First-principles data

According to DFT (PBEsol), NiAuSn4 in P2_1/c (remark: without LO-TO splitting) has a highest phonon wavenumber at q = 0 (without LO–TO splitting) of 259 cm-1. According to DFT (PBEsol), the (101) surface of Zr4NiGa in P4/mcc (4.1 Å film) has a surface energy per unit area of 1.86 J/m^2. At the HSE06 hybrid DFT level, H4MnO2Br2 in C2/m (remark: not the ground state) shows a calculated largest gap near EF of 4.538 eV, a calculated HOMO-LUMO gap of 4.538 eV and a maximum atom-resolved spin moment of 4.575 μ_B. According to HSE06 hybrid DFT, Mg13Ag2 in P-1 has an electronic density of states near the Fermi level (within about 0.4 eV) of 0.309 states/eV per atom. According to r2SCAN meta-GGA, a (001) slab of LaRuIn4 in Pmma (7.4 Å thick) has a surface energy per unit area of 0.99 J/m^2. According to r2SCAN+D3(BJ), fluorine substituting for oxygen in BaP2O4H4 in Ccce (1 of 16 replaced) has a net spin magnetic moment per cell of 1 μ_B and a maximum atom-resolved spin moment of 0.152 μ_B. At the PBEsol+DMFT level, Ca2RhN2 in I4/mmm shows a long-time d-shell moment in the paramagnet (maximum over sites) of 0.274 μ_B and a maximum equal-time d-shell moment of 1.279 μ_B. According to r2SCAN meta-GGA, a neutral Cs vacancy in Cs2OsCl6 in Fm-3m (36-atom cell, from the pure elements) has a defect formation enthalpy ΔHf of 4.21 eV. At the TM level, a neutral vacant antimony site (7-fold site) in MnSb4Se7 in C2/m (supercell of 36 atoms) (remark: not the ground state) shows a net spin magnetic moment per cell of 12.01 μ_B and a maximum atom-resolved spin moment of 4.054 μ_B. According to r2SCAN meta-GGA, Ti3VC2N2 in C2/m has an E_form of -1.35 eV atom⁻¹. At the BEEF-vdW level, germanium substituting for palladium in MnP-type palladium monosilicide in Pnma (1 of 16 replaced) shows an electronic density of states near the Fermi level (within about 0.4 eV) of 0.332 states/eV per atom. According to DFT (PBEsol), the (010) surface of In3Ga2PAs4 in Cm (4.2 Å film) has a surface energy per unit area of 0.50 J/m^2. When bulk V (Im-3m) is measured, the band gap is 0 eV (a metal, no gap). According to HSE12, a (111) slab of bcc vanadium (16.2 Å thick) has a calculated energy band gap of 0.00 eV. At the HISS level, bromine substituting for selenium in RbNa2TaSe4 in I-42m (1 of 16 replaced) (remark: doubtful) shows a net spin magnetic moment per cell of 1 μ_B. At the r2SCAN meta-GGA level, a sheet of alpha-ZrI2 in P21/m (2 layers) shows an ionization potential (IP) of 4.18 eV. According to r2SCAN meta-GGA, a (100) slab of Fe2Co3Ni2 in C2/m (7.7 Å thick) has a surface energy per unit area of 2.57 J/m^2. At the r2SCAN meta-GGA level, a neutral vacant chlorine site (next to 1 Mn) in Cs2CuMnCl6 in I4/mmm (30-atom cell, chemical potentials of the pure elements) (remark: doubtful) shows a defect formation enthalpy ΔHf of 1.49 eV. According to DFT (PBEsol), a neutral Se-on-Te antisite in In2TeSe in R-3m (28-atom cell, from the pure elements) has a defect formation enthalpy ΔHf of -0.28 eV. According to r2SCAN+SOC, lanthanum substituting for strontium in SrCa2Ga2 in I4/mmm (1 of 5 replaced) has a substitution energy E_sub of -0.12 eV. According to HSE06 hybrid DFT, a (110) slab of RbCuC2 in P4/mmm (6.3 Å thick) has a calculated lowest direct band-gap energy E_dir of 3.407 eV. According to r2SCAN meta-GGA, a (10-10) slab of LuAuIn in P-62m (13.3 Å thick) has a surface energy per unit area of 1.37 J/m^2. At the r2SCAN meta-GGA level, a (110) slab of TiV2Ru in F-43m (4.2 Å thick) shows a vacuum work function of 4.39 eV. At the EAM (force field) level, CuPdAu7 in P312 shows a shear modulus (VRH average) of 33.04 GPa, a VRH Young's modulus of 93.03 GPa, a maximum zone-centre phonon frequency ω_max of the modelled cell of 151.7 cm-1, a mixing enthalpy with respect to P-31m Pd2Au7 and P-31m Cu2Au7 of -0.792 meV atom⁻¹, a Poisson's ratio from the Hill-averaged bulk and shear moduli of 0.408 and a longitudinal acoustic velocity (polycrystalline average) of 3.466 km s⁻¹. At the r2SCAN50 level, the neutral fluorine interstitial in ScSi2NbO8 in I-4 (supercell of 48 atoms) shows a calculated HOMO-LUMO gap of 6.081 eV, a net spin magnetic moment per cell of 1 μ_B and a maximum atom-resolved spin moment of 0.700 μ_B.